With HSE06@PBE, we obtain for the neutral point defect S_Se in orthorhombic Cd3SSeTe (Imm2, #44) (cell size N_atoms = 30) a calculated energy gap between occupied and unoccupied states of 1.220 eV.
With WC, we obtain for a neutral Al interstitial in In2GaAl2P5 (Cm) (30-atom cell) a calculated largest energy gap near the Fermi level of 1.023 eV and a calculated energy gap between occupied and unoccupied states of 0.000 eV.
Calculations on the (11-20) surface plane of trigonal ordered Ga0.5Al0.5Bi (P3m1, #156) (thickness t = 4.5 Å) with GGA-PBEsol yield a γ_surf of 0.36 J m-2.
With GGA-PBE, we obtain for a neutral Zn-on-Ge antisite in LiNbO3-type ZnGeO3 (R3c) (40-atom cell) a M_tot per cell of 1.939 μB and a highest spin moment of any atom of 0.130 μB.
With GGA-PBE, we obtain for the (001) surface plane of rocksalt CaO (Fm-3m, #225) (thickness t = 14.5 Å) an average nearest-neighbor distance of 2.386 Å, a film thickness (nucleus to nucleus) of 12.04 Å and a smallest interatomic separation of 2.366 Å.
With PBE+D3(BJ), we obtain for orthorhombic BiNaS2 (Fdd2, #43) (remark: doubtful: it includes the strain energy of another functional's geometry) a ΔE_f of -0.87 eV atom⁻¹.
With GGA-PBEsol, we obtain for trigonal K3NaO6Te2 (P-3, #147) a bulk modulus B of 27 GPa.
Calculations on the (11-20) surface plane of hexagonal OS2Ti2 (P-6m2, #187) (thickness t = 6.7 Å) with GGA-PBEsol yield a γ_surf of 1.09 J m-2.
With GGA-PBEsol, we obtain for the (100) surface plane of cubic PdSe2 (Pa-3, #205) (thickness t = 12.4 Å) an average nearest-neighbor distance of 2.460 Å, a film thickness (nucleus to nucleus) of 10.85 Å and a smallest interatomic separation of 2.402 Å.
Calculations on ZrS2 (P63mc) with PBE+D3(BJ) yield a cell length a of 3.639 Å, a lattice constant c of 11.58 Å, a crystallographic density D_x of 3.885 g/cc, an average nearest-neighbor distance of 2.557 Å and a mean interlayer distance of 5.789 Å. As measured, ZrS2 (hexagonal, P-3m1) has a density of 3.82 g/cm³ (theoretical density).
With LDA, we obtain for the (11-20) surface plane of trigonal AlIn2PSb2 (P3m1, #156) (thickness t = 6.5 Å) (remark: doubtful: it includes the strain energy of another functional's geometry) a γ_surf of 0.52 J m-2.
Calculations on the (001) surface plane of tetragonal Fe2Si (I4/mmm, #139) (thickness t = 8.8 Å) with GGA-PBEsol yield a magnetic moment per atom of 1.03 μB/atom.
With r2SCAN+D3(BJ), we obtain for the (11-20) surface plane of rhombohedral MgN2Sn (R3m, #160) (thickness t = 3.4 Å) a calculated lowest direct band-gap energy E_dir of 1.587 eV. Measurements on bulk MgN2Sn (alloy, Fm-3m) find a band gap of 2.3 eV.
With GGA-PBEsol, we obtain for the neutral point defect V_Pa in tetragonal Br4Pa (I41/amd, #141) (30-atom host supercell, Br-rich regime) (remark: doubtful) a formation enthalpy of -4.99 eV.
With optB88-vdW, we obtain for Hf3CoNiSi3 (Cmc21) (remark: doubtful: it includes the strain energy of another functional's geometry) a formation energy referenced to the Cmcm phases of Hf3Co2Si3 and Hf3Ni2Si3 of 1.579 meV atom⁻¹.
With LDA, we obtain for the (100) surface plane of tetragonal ordered Ga0.5Al0.5P (P-4m2, #115) (thickness t = 13.4 Å) an average nearest-neighbor distance of 2.326 Å, a film thickness (nucleus to nucleus) of 11.89 Å and a smallest interatomic separation of 2.300 Å.
With GGA-PBEsol, we obtain for the (111) surface of Fe (Fm-3m) (7.9 Å film) (remark: doubtful) an average nearest-neighbor distance of 2.333 Å, a film thickness (nucleus to nucleus) of 5.772 Å and a smallest interatomic separation of 2.333 Å.
Calculations on CInNb2 MAX phase (P63/mmc, #194) with r²SCAN yield a N(E) within ~0.4 eV of E_F of 0.432 states/eV per atom.
Calculations on a neutral Mg vacancy (6-fold site) in CaMg2 (P63/mmc) (36-atom cell, Mg-rich) with PET-OMat-S (machine-learned potential) yield a formation enthalpy of 0.82 eV.
Calculations on the (010) surface of CdHg2Zn2Te5 (Imm2) (6.7 Å film) with GGA-PBEsol yield a γ_surf of 0.26 J m-2.
With GGA-PBEsol, we obtain for the (010) surface plane of orthorhombic PdSSe (P212121, #19) (thickness t = 5.8 Å) an IP of 5.39 eV.
Calculations on a free-standing 2D crystal of trigonal ordered In0.5Ga0.5Se (P-3m1, #164) (1 ML) with PET-OMat-S+D3(BJ) (machine-learned potential) yield a ΔE_f of -0.44 eV atom⁻¹.
With r2SCAN+rVV10, we obtain for the (110) surface plane of L10 FeNi (P4/mmm, #123) (thickness t = 8.7 Å) an electron work function of 4.71 eV.
With LDA, we obtain for the (11-20) surface of GaAlAsSb (P3m1) (4.1 Å film) an average nearest-neighbor distance of 2.433 Å, a film thickness (nucleus to nucleus) of 2.815 Å and a smallest interatomic separation of 2.387 Å.